Task: estimate the VASP (PBEsol) result for GaP doped to 10^17.25 cm⁻³ with beryllium and grown at 750 °C with the anion chemical potential a fraction 0.2 of the way from the anion-poor to the anion-rich limit (remark: an upper limit).
Answer: log₁₀ of the concentration of compensating charges in cm⁻³ 12

Task: estimate the r²SCAN result for the (0001) surface of BaLa2Cu6 [P6/mmm].
Answer: surface formation energy 0.84 J/m^2

Task: estimate the r²SCAN result for ordered Sr₀.₅Ca₀.₅Ni₂ [R3̄m].
Answer: density 6.34 g/cm^3, energy above the convex hull of competing phases 81 meV per atom, cohesive energy (E_coh) 3.76 eV per atom and density of states at the Fermi level 0.78 per eV per atom

Task: estimate the r²SCAN result for Zr₉Pb₂C₈ [R3̄m].
Answer: E_f -0.88 eV per atom

Task: estimate the HSE result for Li₂OsO₅ [I4mm].
Answer: calculated minimum direct band gap 2.75 eV

Q: What does VASP (PBEsol) give for H in Rh with 2500 ppm Ir at 150 °C?
A: The migration barrier ΔEm is 0.554 eV, the binding energy of the trapping center is -0.00733 eV, the base-10 logarithm of the apparent diffusion coefficient D_app in m² s⁻¹ is -12.91 and the log10 of the permeability in mol m⁻¹ s⁻¹ Pa^(−1/2) is -14.24.

Task: estimate the GGA-PBE result for B-doped Ta Σ5(210) GB (2 dopant atoms).
Answer: γGB -1.24 J/m^2, grain boundary embrittling potency -1.09 eV per solute, ΔE_seg of the most weakly bound solute -1.61 eV and eGB 0.592 Å

Q: What does HSE06 with spin-orbit coupling give for TaS₂I₂ [C2/m]?
A: The calculated bandgap is 2.11 eV.

Task: estimate the r²SCAN result for Si: the Si(001) surface with 1 Cl, 1 F and 2 H added, structure e4e2f5.
Answer: relative energy (starting structure = 0) 0.00 eV

Q: What does HSE06+D3 give for NbBrCl [F4̄3m]?
A: The magnetization M is 0.00 μB/atom.

In experiments on Zn2NF (phase not stated), the band gap is 2.8 eV.
Q: What does HSE give for Zn₂NF [Pna2₁]?
A: The calculated bandgap is 2.44 eV.

Task: estimate the r²SCAN result for Ti₂Ir₃Au [P4/nmm].
Answer: E_f -0.58 eV per atom

Q: What does r²SCAN+rVV10 give for the (001) surface of Ba2CuO2At [Pmmn]?
A: The ionisation energy is 4.44 eV.

Q: What does r²SCAN+rVV10 give for BaSrPdBi [F4̄3m]?
A: The density is 7.03 g/cm^3, the energy above the convex hull of competing phases is 247 meV per atom, the cohesive energy (E_coh) is 3.51 eV per atom and the density of states at the Fermi level is 0.30 per eV per atom.

Q: What does r²SCAN+rVV10 give for CsInBr₂ [Cmcm]?
A: The magnetization M is 0.00 μB/atom.

Q: What does r²SCAN+rVV10 give for the (100) surface of Ni3ZnC [Pm-3m] (no spin)?
A: The surface formation energy is 1.95 J/m^2.

Q: What does r²SCAN give for the (0001) BaNi₁₂Be₆ surface [R3̄m] (nonmagnetic calculation)?
A: The surface formation energy is 2.11 J/m^2.

Task: estimate the r²SCAN result for Zr₂HgBiN [P3m1].
Answer: E_f -0.83 eV per atom

Q: What does r²SCAN give for ZnSc2O4 [Fd-3m]?
A: The electronic part of the relative permittivity at the r²SCAN level is 4.15.

When K2NiF6 (Fm-3m) is measured, the formation enthalpy is -1963 kJ/mol (at 298 K, by solution calorimetry).
Q: What does r²SCANh give for K₂NiF₆ [Fm3̄m]?
A: The E_f is -2.52 eV per atom.

Q: What does r²SCAN+rVV10 give for the (100) BeUO₄ surface [Cmcm]?
A: The surface formation energy is 0.74 J/m^2.

Task: estimate the r²SCAN result for Dy₃Cu₄Ge₄ [Immm] (remark: 4f moments left out).
Answer: magnetization M 0.00 μB/atom

Q: What does r²SCAN+rVV10 give for the (0001) surface of CsLaSeS [P3m1] (remark: may be polar)?
A: The surface formation energy is 1.08 J/m^2.

Q: What does r²SCAN give for Ca₆GaBiO₂ [Fm3̄m]?
A: The volume per atom is 22.1 Å3/atom.